Simulation summary

We ran r²SCAN+rVV10 on HfInYTe5 in P2_1/m, no. 11 and found that its density is 6.23 g cm⁻³, its formation energy with respect to competing phases is 139 meV per atom and its cohesive energy is 4.16 eV per atom.
When Co5SiB2 in I4/mcm, no. 140 is calculated with r2SCAN (remark: the magnetic order is undecided), the net spin moment is 0.68 μ_B/atom.
When the (111) surface of AlPtTiLi in F-43m, no. 216 is calculated with r2SCAN (remark: may be polar), the surface energy is 1.75 J/m².
When GaCuO3 in Ibca, no. 73 is calculated with r2SCAN, the atomic volume is 9.8 Å³ per atom.
We ran r2SCAN on the (001) surface of Pd4Hf3P4 in Pm, no. 6 and found that its surface energy is 1.53 J/m².
When ZnCa3O in Pm-3m, no. 221 is calculated with r2SCAN, the density is 3.02 g cm⁻³, the formation energy with respect to competing phases is 55 meV per atom, the cohesive energy is 3.45 eV per atom and the total DOS at the Fermi energy is 0.52 per eV per atom.
We ran HSE06 on marcasite LiO2 in Pnnm and found that its net spin moment is 0.00 μ_B/atom.
When Hf7Sr2O16 in R-3, no. 148 is calculated with HSE06, the calculated band gap is 6.15 eV.
When AlNiBaSi2 in Pnma, no. 62 is calculated with r2SCAN, the calculated band gap is 0.00 eV.
When the (110) surface of AlGaPd in F-43m, no. 216 is calculated with r2SCAN, the workfunction is 4.54 eV.
When SrS3O9 in C2, no. 5 is calculated with HSE06, the calculated minimum direct band gap is 4.33 eV, the density is 2.33 g cm⁻³ and the formation energy with respect to competing phases is 4 meV per atom.
We ran HSE06 on FeNa3As2 in Ibam, no. 72 and found that its calculated minimum direct band gap is 1.40 eV.
We ran r2SCAN on GaThSi in Imma, no. 74 and found that its bulk modulus B0 is 104 GPa.
We ran r2SCAN on Pd4NiCoSi3 in Amm2, no. 38 and found that its formation enthalpy is -0.52 eV per atom.
We ran r²SCAN+rVV10 on MgSb5 in C2/m and found that its atomic volume is 29.4 Å³ per atom.
We ran r2SCAN on Cr3TaSe8 in P63/mmc and found that its atomic volume is 22.2 Å³ per atom.
We ran r²SCAN+U on CaCuO2 in I41/amd and found that its density is 4.66 g cm⁻³.
When Al7O2F17 in C2/c is calculated with r2SCAN, the atomic volume is 11.2 Å³ per atom.
We ran HSE06+D3 on PdTe6O13 in R-3, no. 148 and found that its net spin moment is 0.00 μ_B/atom.
We ran r²SCAN+rVV10 on V2Se in P4/nmm, no. 129 and found that its atomic volume is 15.9 Å³ per atom.
We ran r²SCAN+rVV10 on Mg2SrO3 in Immm, no. 71 and found that its atomic volume is 12.1 Å³ per atom.
When FeMn3Ti2 in P6_3/mmc, no. 194 is calculated with r2SCAN, the formation enthalpy is -0.10 eV per atom.
When Co3Fe5 in Im-3m, no. 229 is calculated with r2SCAN, the G is 122 GPa and the elastic modulus (E) is 306 GPa.
When K3Ta2TcO8F in Cmcm is calculated with r2SCAN, the G is 88 GPa and the elastic modulus (E) is 221 GPa.
We ran r²SCAN+rVV10 on TlFeO3 in P63/mmc and found that its atomic volume is 12.4 Å³ per atom. As measured, TlFeO3 (Pnma) has a volume of 11.28 Å³/atom (diffraction).
We ran r2SCAN on Nb7C2 in R-3m and found that its density is 8.00 g cm⁻³, its formation energy with respect to competing phases is 165 meV per atom, its cohesive energy is 6.92 eV per atom and its total DOS at the Fermi energy is 0.70 per eV per atom.
When SnLu6Sr6Rb8Te7O42 in P-1, no. 2 is calculated with r2SCAN, the density is 6.78 g cm⁻³, the formation energy with respect to competing phases is -12 meV per atom and the cohesive energy is 4.96 eV per atom.
When Mo5Se8 in R3m, no. 160 is calculated with r²SCAN+rVV10 (remark: the magnetic order is undecided), the largest site-resolved magnetic moment is 0.62 Bohr magnetons, the saturation magnetisation μ_0M_s is 0.03 T, the absolute spin polarisation at the Fermi level is 12 % and the energy advantage of parallel spin alignment over the best alternative arrangement is 3.4 meV per magnetic atom.
We ran r2SCAN on La6BiO12 in R-3 and found that its largest site-resolved magnetic moment is 0.16 Bohr magnetons, its saturation magnetisation μ_0M_s is 0.04 T, its absolute spin polarisation at the Fermi level is 99 % and its energy advantage of parallel spin alignment over the best alternative arrangement is 11 meV per magnetic atom.
When magnesium telluride (MgTe) in I4_1md, no. 109 is calculated with r²SCAN+rVV10, the atomic volume is 43.5 Å³ per atom. In the lab, MgTe (P63mc) shows a volume of 33.00 Å³/atom (diffraction).
When Ti3SiO6 in Pbcm, no. 57 is calculated with r²SCAN+U, the net spin moment is 0.00 μ_B/atom.
When Cu2HgO3 in C2/c is calculated with a test of r²SCAN's magnetic order (no splitting calculated), the average altermagnetic spin splitting (HSE06) is 0.000 eV.